First-principles data

compound	space group	system	measured	method	remark	cell volume per atom [Å3/atom]
Rb2TeO2F4	I4/m	-	-	HSE06	-	20
tetragonal Ti4Zn	I4/mmm	under biaxial strain of +1.2% in the (100) plane	-	AM05	-	16
WN	Pm-3m	-1% biaxial strain in the (001) plane	unstrained WN (P-6m2): volume 10.23 Å³/atom (diffraction)	OFR2	-	11
CaNi2LiZn2	P-3m1	-	-	r²SCAN	-	16
trigonal Pb2CoZnO2Se2	P3m1	-	-	SevenNet-0 (machine-learned potential)	not the ground state	21
GaAl4N2As3	R3m	-	-	SCAN+rVV10	-	17
tetragonal ordered MgS0.5Se0.5	P-4m2	-	-	r²SCAN	-	24
KRbTiF4Cl2	Cm	-	-	PBE0	-	21
Ba2LiAuAs2	P-6m2	+1% biaxial strain in the (10-10) plane	-	PBEsol	-	27
MgCdSeS	I41md	-	-	vdW-DF2	-	23
orthorhombic calcium dioxide	Immm	-	-	HISS	-	13
monoclinic Ta2W2CN3	Pm	-	-	MACE-MPA-0 (machine-learned potential)	-	11
Si7C	P-4m2	-0.5% biaxial strain in the (001) plane	-	PBEsol	-	17
tetragonal Mg2NbAg3	P4/mmm	-	-	r²SCAN	-	18
cubic Ti6PdAu	Pm-3	-	-	r²SCAN	-	16
monoclinic Te4Bi3AsSe2	Cm	-	-	PET-OMat-S+D3(BJ) (machine-learned potential)	-	30